crystal, symmetry, system, functional, remark, result, lab value
InBi intermetallic, P-6m2, -2% uniaxial strain along [0001], r2SCAN+D3(BJ), -, V/N 28.8 Å³ per atom, unstrained InBi (P4/nmm): volume = 29.88 Å³/atom (diffraction)
MgFePd6 intermetallic, P4/mmm, -, r2SCAN, doubtful: it includes the strain energy of another functional's geometry, formation enthalpy -0.31 eV atom⁻¹, -
Zr4HfSiN2, P-6m2, on the lattice of Ti4HfSiN2, HSE12s, -, calculated energy band gap 0.00 eV, -
ScB3N4, P-43m, P-42m order, HSE06, -, V/N 7.7 Å³ per atom, -
SO2Cl2, Fdd2, -, HSE06+D3(BJ), -, formation enthalpy -0.89 eV atom⁻¹, -
K2HgSiSSe3, Cm, -, HSE06, -, density 4.158 g/cm³; mean nearest-neighbour distance 2.516 Å; lattice parameter a 7.943 Å; unit-cell edge length b 8.195 Å; lattice constant c 7.362 Å; β (conventional cell) 106.3 deg, -
Pt5PdZn4 intermetallic, P4/mmm, -, vdW-DF-cx, -, electronic density of states near the Fermi level (within about 0.2 eV) 0.421 states/eV per atom, -
AgNaZn3O4 (silver sodium zinc oxide), Cm, -, MACE-MPA-0 (machine-learned potential), -, formation enthalpy -1.23 eV atom⁻¹, -
LaAu3Al2, P6/mmm, -, vdW-DF-cx, -, minimum optical phonon frequency ω_min at the Γ point (imaginary modes negative) -27.20 1/cm, -
In3S4 (indium sulfide), Fd-3m, +1% biaxial strain in the (001) plane, r2SCAN, doubtful, strain energy 0.786 meV/atom, -
Ba2Os3O8 (barium osmium oxide), C2/m, -, r2SCAN, -, electronic density of states near the Fermi level (within about 0.4 eV) 0.551 states/eV per atom, -
BiFeO3, P4mm, +3% uniaxial strain along [100], rev-vdW-DF2, -, net spin moment 0.00 μ_B/atom, "BiFeO3 (perovskite): saturation moment per atom = 0.01 μB (in a saturating field, 5 K, weak ferromagnetism of canted antiferromagnet, epitaxial film, SQUID magnetometry)"
HfZrSn2As2 (hafnium zirconium tin arsenide), Ima2, -, r2SCAN, -, electronic density of states near the Fermi level (within about 0.4 eV) 0.409 states/eV per atom; energy relative to the ordered P4mm structure -1.009 meV/atom, -
RhAl7 intermetallic, P-6m2, at 10 GPa, WC, -, calculated energy band gap 0.00 eV, -
Ti2Mo2C3N, R-3m, -, PBEsol, -, C33 562.7 GPa; C44 198.9 GPa; ν_VRH 0.245; polycrystalline longitudinal sound velocity 9.029 km s⁻¹; polycrystalline shear wave velocity 5.245 km s⁻¹; Debye temperature (elastic) 807.8 K, -
Rb2NaCoH6, P-3m1, -, r2SCAN, -, Hill shear modulus 9.55 GPa; VRH Young's modulus 23.45 GPa; C11 32.70 GPa; C12 10.10 GPa; C13 -1.76 GPa, -
CoAu2Sn2 intermetallic, P3m1, -, HSE06, -, V/N 19.3 Å³ per atom, -
CS2, Cmce, -, HSE06+D3, -, density 1.428 g/cm³; mean nearest-neighbour distance 1.542 Å; lattice parameter a 6.625 Å; unit-cell edge length b 5.603 Å; mean first-shell distance at the S site 1.542 Å, "density = 1.554 g/cm³, a = 6.344, b = 5.524, c = 8.997 Å (single crystal, 143 K, single-crystal X-ray diffraction, on the paper's own axes)"
ScGaO3 (scandium gallium oxide), Pmn2_1, -, r2SCANh, -, calculated energy band gap 4.48 eV, -
V2O, P-3m1, on the lattice of Ti2O, PBEsol, -, calculated energy band gap 0.00 eV, -
C5H5NS3, P-1, -, rVV10, -, calculated minimum direct energy gap 1.367 eV, -
BaCaAsH, P6_3mc, -, PBEsol, -, Debye temperature (elastic) 223.9 K, -
MgHf3C (magnesium hafnium carbide), Pm-3m, -, r2SCAN, doubtful: two programs disagree under PBEsol, V/N 18.4 Å³ per atom, -
MnFeCo3Ni3 intermetallic, Cccm, +2% biaxial strain in the (001) plane, r2SCAN, -, net spin moment 1.74 μ_B/atom, -